Calculated properties

With r²SCAN, we obtain for a (01-12) slab of ordered Hg0.5Cd0.5O (space group R-3m) a surface energy σ of 0.42 J/m².
With r²SCAN, we obtain for a (11-1) slab of Ag8Ga8TeSe7S8 (space group P1) a surface energy σ of 0.39 J/m².
Calculations on the point defect B_{i} in Sc2Ti2N3 (space group C2/m) with r²SCAN yield a binding energy of a single interstitial B atom of 0.07 eV, a ΔV on adding one B atom of 2.9 Å³ and a net cell magnetic moment change ΔM for one added B atom of 0.00 Bohr magnetons.
Calculations on 6H-Ba3CoSb2O9 with r2SCAN+U yield a magnetic moment per atom of 0.00 μB per atom. As measured, it has a saturation moment per atom of 0.1293 μB (single crystal, in a saturating field, along c, 1.3 K, pulsed-field magnetization above the 32.8 T saturation field).
Calculations on a (10-12) slab of ThHf2N3 (space group P-3m1) with r²SCAN yield a surface energy σ of 1.56 J/m².
With r²SCAN, we obtain for a (110) slab of Sc2Mn3Co (space group Cmcm) an electron work function of 3.44 eV.
Calculations on a (110) slab of CsHgScTe3 (space group Cmcm) with r2SCAN+rVV10 yield a surface energy σ of 0.38 J/m².
Calculations on a (100) slab of orthorhombic TiPd martensite with r²SCAN yield a surface energy σ of 1.76 J/m².
Calculations on ReOs (space group P-6m2) with r²SCAN yield a formation energy from the elements of -0.09 eV atom⁻¹.
With r²SCAN, we obtain for Mo2CoB2 (space group Immm) a computed band-gap energy of 0.00 eV.
Calculations on kesterite-type CuZn2InS4 with r²SCAN yield a density of 4.46 g/cc, an energy relative to the most stable decomposition products of 4 meV/atom and a cohesion energy of 3.43 eV atom⁻¹.
With r²SCAN, we obtain for a (201) slab of Dy2MgSi2 (space group P4/mbm) an electron work function of 3.73 eV.
Calculations on Ag4AuZn4 (space group I4/mmm) with r²SCAN yield a density of 10.42 g/cc, an energy relative to the most stable decomposition products of 25 meV/atom, a cohesion energy of 2.38 eV atom⁻¹ and a density of states at the Fermi energy of 0.24 per eV per atom.
Calculations on Cu2ZrSn (space group P63/mmc) with PBEsol yield a density of 8.50 g/cc, an energy relative to the most stable decomposition products of 12 meV/atom and a density of states at the Fermi energy of 0.23 per eV per atom.
Calculations on PaZr2 (space group P-6m2) with r2SCAN+rVV10 yield a volume per atom of 23.2 Å3/atom.
Calculations on TbB (space group Cmcm) with r2SCAN+rVV10 yield a modulus of rigidity of 47 GPa and a Young's modulus of 116 GPa.